Simulation summary

Formula & Space group & System & Theory & Result & expt. \\
\hline
MgPdCd2 & P4/mmm & - & PBEsol & E$_f$ -0.34 eV per atom & - \\
tetragonal BaMgSn(001) surface & P4/nmm, No. 129 & - & PBEsol & surface energy 0.30 J m-2 & - \\
Ba2La5As4S3 & I4/mmm & compare: mixture & RPBE against the same mixture relaxed again & ΔE$_{RPBE}$ vs. competing-phase mixture 39 meV atom⁻¹ & - \\
SrIrO3 & Pnma & - & r2SCAN & compression modulus 82 GPa & bulk modulus = 187.1 GPa \\
trigonal RhZnAl$_2$ & P$\bar{3}$m1, No. 164 & - & r2SCAN & calculated bandgap 0.00 eV & - \\
rhombohedral SrCa$_2$(OH)F$_5$ & R$\bar{3}$m, No. 166 & - & r2SCAN & V/N 13.7 Å³ per atom & - \\
Ag16BiAl7B8Se32 & P1 & - & r²SCANh & V/N 22.0 Å³ per atom & - \\
monoclinic Ac$_4$Ga$_2$AsN$_5$ & C2/c, No. 15 & - & r²SCAN+rVV10 & E$_f$ -1.12 eV per atom & - \\
tetragonal Ru$_2$PtAl$_4$ & I4/mmm, No. 139 & - & r2SCAN & shear modulus G 113 GPa; Young's modulus 285 GPa & - \\
monoclinic Li$_8$Cd$_4$Sn$_4$S$_{15}$ & Pm, No. 6 & - & r2SCAN & net spin moment 0.00 μB/atom & - \\
Cd5Zn7Se8S4 & P1 & - & the study of doping limits (r²SCAN, against HSE06's band edges) & p-type dopability limit above the valence band edge -0.36 eV; CBM energy minus n-type Fermi-level pinning energy -0.40 eV; higher of the two doping limits, each measured into the gap from its band edge -0.36 eV & - \\
rhombohedral copper germanate (CuGeO$_3$) & R$\bar{3}$, No. 148 & - & r²SCAN+U & calculated minimum direct energy gap 2.63 eV & band gap = 3.47 eV (dehydrated dioptase type, powder, 300 K, UV-VIS reflectance) \\